DFT results

Crystal  Symmetry  System  Functional  Remark  Result  experiment
monoclinic NiNaO$_{2}$  P2$_{1}$/c  -  DFT (PBEsol)  -  shortest distance from Na to its first shell of neighbours 2.275 Å; longest distance from Na to its first shell of neighbours 2.437 Å  -
rhombohedral GeSb$_{2}$Se$_{4}$  R3m  -  rev-vdW-DF2  -  formation energy -0.24 eV/atom  -
tetragonal Rb$_{2}$Cs$_{3}$Cl$_{5}$  P4/mmm  -  PET-MAD-S 1.6 (machine-learned potential)  -  shear modulus (Hill average) 10.28 GPa; Young's modulus (Hill average) 25.93 GPa; elastic constant C11 40.04 GPa; elastic constant C12 7.95 GPa; elastic constant C13 6.62 GPa; elastic constant C33 40.18 GPa  -
cubic NbCsSe$_{3}$  Pm$\bar{3}$m  -  r2SCAN meta-GGA  -  volume 27.5 Å³/atom  -
tetragonal WSi$_{2}$  I4/mmm  biaxial ε$_{∥}$ = -1%, (100) plane  revPBE  -  volume 13.6 Å³/atom  unstrained WSi2 (I4/mmm): volume = 13.48 Å³/atom (diffraction)
cubic CoAl  Pm$\bar{3}$m  fixed TiCo cell  r2SCAN meta-GGA  -  net magnetic moment 0.21 μB/atom  -
trigonal Zr$_{3}$Si$_{5}$C$_{4}$Ge$_{4}$  P3m1  at p = 5 GPa  r2SCAN meta-GGA  -  volume 16.7 Å³/atom  -
InAlGa2S6  Cm  -1.5% uniaxial strain along [010]  DFT (PBEsol)  -  volume 19.8 Å³/atom  -
rhombohedral SnCs$_{2}$Br$_{3}$I$_{3}$  R3m  biaxial ε$_{∥}$ = -2%, (11$\bar{2}$0) plane  HSE06@PBE  -  computed band gap 1.33 eV  unstrained SnCs2Br3I3 (cubic, Fm-3m): band gap = 1.43 eV
tetragonal SnZr$_{2}$Ba$_{3}$O$_{9}$  P4/mmm  -  vdW-DF2  -  computed band gap 1.47 eV  -
orthorhombic HfZrPb$_{2}$O$_{6}$  Amm2  -  DFT (PBE)  -  formation energy -2.54 eV/atom  -
orthorhombic Sn$_{2}$Cs$_{2}$Br$_{3}$I$_{3}$  Cmmm  -  DFT-LDA  doubtful: the gap is so narrow that the bands may be crossed or inverted  computed smallest direct gap 0.104 eV  Sn2Cs2Br3I3 (alloy, Pm-3m): band gap = 1.56 eV (diffuse reflectance)
cubic InB$_{3}$P$_{4}$  P$\bar{4}$3m  fixed GaB$_{3}$P$_{4}$ cell  MACE-MPA-0 (machine-learned potential)  -  longitudinal speed of sound in a polycrystal 7.712 km/s; transverse speed of sound in a polycrystal 3.608 km/s; elastic Debye temperature 508.4 K  -
CuF$_{2}$  -  atomically thin sheet, under an in-plane biaxial strain of -1.2%  rSCAN  -  electron affinity 6.47 eV  -
monoclinic CSi$_{7}$  Pm  -  DFT (PBE)  -  volume 17.5 Å³/atom  -
orthorhombic NbCrS$_{4}$  Cmmm  -  PET-OMat-S (machine-learned potential)  -  formation energy -0.68 eV/atom  -